Computed values

Task: estimate the optB88-vdW result for ordered Sc0.5In0.5N (R-3m) (-1.5% uniaxial strain along [0001]).
Answer: calculated band-gap energy 1.97 eV

As measured, unstrained SiO2 (P3221) has a volume of 12.56 Å³/atom (diffraction).
Q: What does GGA-PBE give for alpha-quartz SiO2 (-2% biaxial strain in the (0001) plane)?
A: The cell volume per atom is 12.9 Å³/atom.

In the lab, MnPd2Sb (Fm-3m) shows a saturation moment per atom of 1.1 μB (L2_1 Heusler).
Q: What does r²SCAN give for Heusler MnPd2Sb (Fm-3m)?
A: The net magnetization is 1.12 μ_B/atom.

Task: estimate the HSE06@PBE result for BiGaO3 (bismuth gallium oxide) (R3c).
Answer: calculated band-gap energy 4.30 eV

In the lab, TiO2 (P42/mnm) shows a volume of 10.40 Å³/atom (diffraction).
Q: What does GGA-PBEsol give for TiO2 (titanium oxide) (P63/mmc)?
A: The cell volume per atom is 24.2 Å³/atom.

In the lab, Fe (Im-3m) shows a saturation moment per atom of 2.216 μB (extrapolated to 0 K).
Task: estimate the GGA-PBEsol result for bcc Fe (Im-3m).
Answer: net magnetization 2.12 μ_B/atom

Q: What does MACE-MPA-0 (machine-learned potential) give for Zr2NiP (zirconium nickel phosphide) (P21/m) (+0.8% biaxial strain in the (001) plane)?
A: The cell volume per atom is 16.8 Å³/atom.

Q: What does GGA-PBE give for ZrSn3S8 (zirconium tin sulfide) (R-3m)?
A: The B_0 is 36 GPa.

Q: What does rev-vdW-DF2 give for ordered Sn0.5Ge0.5O (P4/nmm)?
A: The lowest zone-center optical phonon frequency (negative if imaginary) is 31.59 1/cm.

Q: What does PET-OMAD-S (machine-learned potential) give for TaW6Mo (P2/m) (+2% biaxial strain in the (001) plane)?
A: The cell volume per atom is 16.2 Å³/atom.

Task: estimate the GGA-PBEsol result for intermetallic WNb3 (P4/mmm).
Answer: D_calc 11.34 g/cm3, average nearest-neighbor distance ⟨d_NN⟩ 2.802 Å, unit-cell edge length a 4.575 Å, c-axis length 3.236 Å and ⟨d_NN⟩ (Nb site, 8-fold coordination) 2.802 Å

Task: estimate the GGA-PBE result for Cr4SiSb2 (I4/mcm).
Answer: net magnetization 0.80 μ_B/atom

Q: What does WC give for Na2V3S6Te (P-62m) (remark: doubtful: the average over energy may be far from the value at the Fermi level itself, and can even change the other way)?
A: The density of electronic states g(E) within roughly 0.4 eV on either side of the Fermi level is 0.423 states/eV per atom.

Q: What does GGA-PBEsol give for TaNi3GeSi3 (Pm)?
A: The cell volume per atom is 13.2 Å³/atom.

Task: estimate the PBE+U result for RbHgMnF6 (rubidium mercury manganese fluoride) (Imma).
Answer: unit-cell edge length a 7.384 Å, b 7.947 Å and c-axis length 10.33 Å

Q: What does LDA give for Sr2TiMnO6 (strontium titanium manganese oxide) (P4/mmm) (remark: not the ground state; doubtful)?
A: The density of electronic states g(E) within roughly 0.2 eV on either side of the Fermi level is 0.115 states/eV per atom and the DOS spin polarization near E_F is 87.72 %.